Ruddlesden-Popper Ba2SnO4 in I4/mmm, (100) surface, 8.3 Å film by HSE12 -> calculated Eg (direct) 4.098 eV
ZnMg2O3(010) slab in Cmmm, 6.4 Å thick film by N12-SX -> calculated Eg (direct) 4.483 eV
Ga3P2As(010) slab in Cc, 5.8 Å thick film by HISS -> calculated Eg (direct) 1.559 eV
TaRhCuGa in F-43m by HISS -> calculated Eg (direct) 1.609 eV
AlB3P2As2 in P3m1, (11-20) surface, 5.1 Å film by HSE -> calculated Eg (direct) 0.624 eV
InNaSi2O6 clinopyroxene(001) slab, 7.7 Å thick film by HISS -> calculated Eg (direct) 3.742 eV
SbSeCl in C2/m by HISS -> calculated Eg (direct) 2.277 eV, hole effective mass (harmonic mean over directions) 0.547 m_e
InGa2AlP4 in P3m1, (11-20) surface, 3.9 Å film by HISS -> calculated Eg (direct) 3.137 eV
Cs2CeCl6 (cesium hexachlorocerate(IV)) in Fm-3m, (111) surface, 6.1 Å thick film by HISS -> calculated Eg (direct) 4.042 eV
CdCl2 (cadmium chloride) in R-3m, freestanding sheet, 1-layer slab by vdW-DF-cx -> calculated Eg (direct) 3.950 eV; vs lab value: bulk CdCl2 (R-3m): band gap 6.4 eV (single crystal, near-normal-incidence reflectance)
Mg3BN3 (magnesium boron nitride) in P4/mmm by HSE -> calculated Eg (direct) 1.564 eV
CdGePAs in Cc by HSEsol -> calculated Eg (direct) 0.945 eV
Sn2MgNa6(001) slab in C2/m, 9.2 Å thick film by r²SCAN+SOC -> calculated Eg (direct) 0.297 eV
Na4RbI5(110) slab in C2/m, 8.8 Å thick film by LDA -> calculated Eg (direct) 3.498 eV
Al3PAs2 in C2, (100) surface, 11.9 Å film by HSE -> calculated Eg (direct) 1.731 eV
AuCs5Br4 in I4/mmm by HSE12 -> calculated Eg (direct) 3.471 eV, hole effective mass (harmonic mean over directions) 0.932 m_e
BaCrO4 (barium chromate) in Cmcm, (001) surface, 11.9 Å thick film by LDA+U -> calculated Eg (direct) 2.699 eV; vs lab value: bulk BaCrO4 (Pnma): band gap 2.6 eV
InAlPAs in Cm by HSE -> calculated Eg (direct) 1.935 eV
B2NP(100) slab in Pmn21, 12.9 Å thick film by HSE -> calculated Eg (direct) 2.181 eV
CsPSSe2 in Immm by GGA-PBEsol -> calculated Eg (direct) 1.161 eV
ScAsSe in Pnma by TASK -> calculated Eg (direct) 0.983 eV
HgCsFCl2(010) slab in P21/m, 9.0 Å thick film by HSE (remark: doubtful: the cells may differ in a second way, such as a distortion that only some of them made, so their differences needn't come from the stated change) -> calculated Eg (direct) 4.149 eV
SrSeO4 (strontium selenate) in Cmcm, (001) surface, 11.3 Å thick film by HSE -> calculated Eg (direct) 6.278 eV
HgTl2Se2(010) slab in Pbam, 22.8 Å thick film by HISS -> calculated Eg (direct) 1.728 eV